According to DFT-LDA, PtNi<sub>3</sub>Ge<sub>4</sub> (space group Pmc2<sub>1</sub>) (+1.5% uniaxial strain parallel to [100]) has a lattice constant a of 7.008 Å, a lattice constant b of 5.772 Å, a lattice constant c of 5.387 Å, a density of 10.09 g/cm³, a mean distance to the nearest neighbour of 2.340 Å and a shortest distance from Ge to its first shell of neighbours of 2.313 Å.

At the DFT (PBEsol) level, β-manganese monoboride shows a lattice constant a of 5.361 Å, a lattice constant b of 2.963 Å, a lattice constant c of 4.070 Å, a density of 6.756 g/cm³, a mean distance to the nearest neighbour of 1.969 Å and a shortest distance from Mn to its first shell of neighbours of 2.140 Å. Experiment gives it a = 5.58, b = 2.98, c = 4.15 Å (room-temperature XRD, on the paper's own axes) and a density of 6.2 g/cm³ (288 K).

At the DFT (PBE) level, Ti<sub>4</sub>NbN<sub>5</sub> (space group C2/m) (+1.5% (100) biaxial strain) shows a lattice constant a of 10.00 Å, a lattice constant b of 3.071 Å, a lattice constant c of 7.546 Å, a density of 5.866 g/cm³, a mean distance to the nearest neighbour of 2.123 Å and a shortest distance from Nb to its first shell of neighbours of 2.177 Å.

At the DFT (PBEsol) level, In<sub>3</sub>GaTe<sub>4</sub> (space group I422) (-0.8% uniaxial strain parallel to [001]) shows a lattice constant a of 8.210 Å, a lattice constant c of 6.965 Å, a density of 6.540 g/cm³, a mean distance to the nearest neighbour of 2.984 Å, a shortest distance from Ga to its first shell of neighbours of 3.452 Å and a longest distance from Ga to its first shell of neighbours of 3.482 Å.